MgAu3In2 [P-3m1], lattice fixed to that of MgRh3In2 by rMS-RPBEl -> calculated band gap 0.0 eV
MgPd2Al [Fm-3m] by DFT-HSE06 (remark: doubtful: it includes the strain energy of another functional's geometry) -> formation energy -1.0 eV/atom
YHfCu2 [P4/mmm] by DFT (LDA) -> formation energy -0.2 eV/atom
AuGeAs2 [C2/m], +2% biaxial strain in the (100) plane by DFT-PBEsol (remark: without LO-TO splitting) -> highest zone-center phonon 225 cm-1
Nb6AlIn2C3 [Cm] by DFT-PBEsol -> density of states within about 0.4 eV of the Fermi level 0.379 states/eV per atom, shear modulus (Hill average) 113.8 GPa, Young's modulus (Hill average) 281.0 GPa, highest zone-centre vibration of the computed cell 655.1 cm⁻¹, energy of mixing from Nb2InC and Nb2AlC in the R3m structure 8.042 meV/atom, Poisson's ratio (Hill average) 0.234
TiMn2 [I4/mmm] by DFT-r2SCAN -> lowest optical phonon at the zone centre (negative if imaginary) 206.4 cm⁻¹
InGa5BAs7 [R3m], -1.5% uniaxial strain along [0001] by DFT-r2SCAN -> lowest optical phonon at the zone centre (negative if imaginary) 34.33 cm⁻¹
Zr3S4Se2 [P31m] by vdW-DF3-opt1 -> formation energy -1.6 eV/atom
Hg3ZnS4 [I-42m] by GAM -> volume 26 Å³/atom
CaZrGeO5 [C2/c], +0.8% biaxial strain in the (001) plane by DFT-r2SCAN -> energy relative to the unstrained cell 1.107 meV/atom, mean in-plane stress, positive in tension 1.637 GPa
Ca2HfZrAs4 [P2/m] by HISS (remark: without LO-TO splitting) -> highest zone-center phonon 244 cm-1
Sn4HgSeTe4 [R3m] by DFT-PBEsol -> volume 29 Å³/atom
cesium lithium sulfate [F-43m] by MACE-MPA-0 (machine-learned potential) -> volume 18 Å³/atom [observed: CsLiSO4 (Pnma): volume = 16.19 Å³/atom (diffraction)]
In2GaAs2Sb [P1] by DFT-r2SCAN -> density 5.536 g/cm³, mean distance to the nearest neighbour 2.566 Å, mean distance from Ga to its 4 nearest neighbours 2.543 Å
In2Ga4PAs5 [Pmm2], uniaxial strain ε = -3.6% along [001] by B3LYP -> calculated band gap 0.8 eV
TaAlRu4 [F-43m] by mBEEF -> volume 15 Å³/atom